How well do first-principles methods describe Sb(CH3)(N3)2 (P-1)?

Volume
- calculated, r2SCAN+rVV10: 12.47 Å³/atom
- lab: 13.17 Å³/atom (173 K, diffraction)